DFT results

With PBE, we obtain for MnSe [Pmc21] (-3% uniaxial strain along [100], other dimensions held) a magnetization M of 0.00 μB per atom.
With PBE, we obtain for μ-Co$_7$Mo$_6$ a magnetization M of 0.14 μB per atom.
With HSE06, we obtain for Mn$_2$AgLiO$_4$ [P2/m] (ferromagnetic order) a magnetization M of 1.00 μB per atom.
Calculations on TiNi$_4$SiO$_8$ [F-43m] (using the Ni$_4$TiGeO$_8$ cell parameters) with RPBE yield a magnetization M of 0.57 μB per atom.
With PBEsol, we obtain for FeCo4Ni [P3m1] (+1% biaxial strain in the (0001) plane, other dimensions held) a magnetization M of 1.59 μB per atom.
With PBE+U, we obtain for Sn$_2$Fe$_4$O$_9$F$_2$ [C2/m] a magnetization M of 0.00 μB per atom.
With LDA (VWN), we obtain for Fe$_3$Mn [P2/m] ([001]–[010] shear strain: +3.38%) a magnetization M of 1.69 μB per atom.
Calculations on cubic antiperovskite ZnMn$_3$C (collinear AFM, moments changing sign from one (111) plane to the next) with PBEsol yield a magnetization M of 0.00 μB per atom. When ZnMn3C (perovskite, Pm-3m) is measured, the saturation moment per atom is 0.6 μB.
Calculations on SrCa2Cr2O7 [Cmcm] with r²SCAN yield a magnetization M of 0.00 μB per atom.
Calculations on TiCrCN [P4/mmm] with PBEsol (remark: not the ground state) yield a magnetization M of 0.49 μB per atom.
Calculations on Co$_3$Fe [Cmmm] with PBEsol yield a magnetization M of 1.81 μB per atom.
Calculations on antiperovskite ZnCo$_3$N with r²SCAN yield a magnetization M of 0.73 μB per atom.
With PBE+D3(BJ), we obtain for PtVTe$_4$ [P2/m] (under biaxial strain of -1.5% in the (100) plane) a magnetization M of 0.27 μB per atom.
With LDA, we obtain for CaCoNiAs2 [I-4m2] (+2% biaxial strain in the (110) plane, other dimensions held) a magnetization M of 0.10 μB per atom.
With HSE06, we obtain for Ba2AsVO6 [P4/mmm] (on the lattice of Ba2SbVO6) a magnetization M of 0.03 μB per atom.
With PBEsol, we obtain for Ni2SiO4 [Fd-3m] (+1.2% biaxial strain in the (111) plane) a magnetization M of 0.57 μB per atom.
Calculations on Ir$_3$Mn$_3$La$_2$Ge$_4$ [P2/m] (under biaxial strain of -1.5% in the (001) plane) with r²SCAN yield a magnetization M of 0.64 μB per atom.
Calculations on HfTiV2O8 [Imm2] with PW91 yield a magnetization M of 0.17 μB per atom.
Calculations on spinel MnSc$_2$Se$_4$ with LDA yield a magnetization M of 0.71 μB per atom. In experiments on it, the saturation moment per atom is 0.6786 μB (single crystal, in a saturating field, 0.5 K, pulsed-field magnetization to 23 T).
Calculations on CoRh [R-3m] with vdW-DF-cx yield a magnetization M of 0.00 μB per atom.
With PBEsol, we obtain for MnAs [P6$_3$/mmc] a magnetization M of 1.26 μB per atom. As measured, it has a saturation moment per atom of 1.7 μB (hexagonal NiAs-type, single crystal, 0 K, magnetization).
With LDA, we obtain for rocksalt CrN (remark: not the ground state) a magnetization M of 0.72 μB per atom.
Calculations on Mn$_5$B$_3$O$_9$F [Cm] with PBE+U yield a magnetization M of 0.28 μB per atom.
Calculations on CuCoV$_2$Sc$_2$ [P4/mmm] with WC yield a magnetization M of 0.11 μB per atom.
Calculations on Ni$_3$Pd$_4$Co$_3$ [Cm] (-2.4% [100] uniaxial strain) with LDA yield a magnetization M of 0.87 μB per atom.
Calculations on Fe5Co2Ni3 [P4/mmm] (+3.38% shear strain between [001] and [110]) with PBEsol yield a magnetization M of 1.74 μB per atom.
With r²SCAN, we obtain for TiLuSi$_2$O$_7$ [C2/c] a magnetization M of 0.09 μB per atom.
Calculations on NiKNaF$_4$ [I4mm] with LDA+U yield a magnetization M of 0.29 μB per atom.
With r²SCAN, we obtain for Cr$_2$Nb$_3$N$_5$ [C2/m] a magnetization M of 0.55 μB per atom.
With PBEsol, we obtain for VTiBe$_4$ [F-43m] (+2.4% (110) biaxial strain, out-of-plane dimension fixed) a magnetization M of 0.39 μB per atom.
Calculations on AlFeLu$_2$O$_6$ [I4/m] with PBEsol (remark: not the ground state) yield a magnetization M of 0.31 μB per atom.
With PBEsol, we obtain for MnAgO$_2$ [Cmcm] (+3% (001) biaxial strain, out-of-plane dimension fixed) a magnetization M of 1.00 μB per atom.